Simulation summary

Compound	Space group	Case	Theory	Result	observed
Ti3Ru2O11	P-1	-	r2SCAN	average volume per atom 10.7 Å³ per atom	-
MgGe₂P₂Cl₂	R3̄m	-	HSE06	calculated smallest direct band-gap energy Eg,dir 2.83 eV	-
niobium diphosphide (NbP₂)	Cmc2₁	(010)-oriented surface	r2SCAN	work function 5.39 eV	-
Be5Te3Se2	I-4m2	-	HSE06	calculated bandgap energy 2.66 eV	-
RhCrFeO₄	Imma	-	r2SCAN+U	total magnetic moment per atom 0.14 μB per atom	-
HfS2	P63/mmc	-	HSE06+D3	calculated bandgap energy 0.54 eV	HfS2 (P-3m1): band gap 1.9 eV
Be3Ge2O7	P21	-	r2SCAN	average volume per atom 9.7 Å³ per atom	-
SnTiF₆(021) surface	C2	-	PBEsol	E_surf 0.18 J m⁻²	-
NiZn₂Mg₆O₉	P3̄m1	-	r2SCAN	average volume per atom 9.4 Å³ per atom	-
vanadium pentoxide (V₂O₅)	P2₁2₁2₁	-	r2SCAN+U	calculated bandgap energy 2.09 eV	V2O5 (orthorhombic layered (Pmmn)): optical gap 2.3 eV (single crystal, 300 K, transmission EELS)
potassium iodide (KI)	P6₃/mmc	temperature: 300	Boltzmann equation in r2SCAN	mean relative phonon linewidth at 300 K (r2SCAN) 6.1 %	-
BeNi₅GeSi	Amm2	-	r2SCAN	total magnetic moment per atom 0.00 μB per atom	-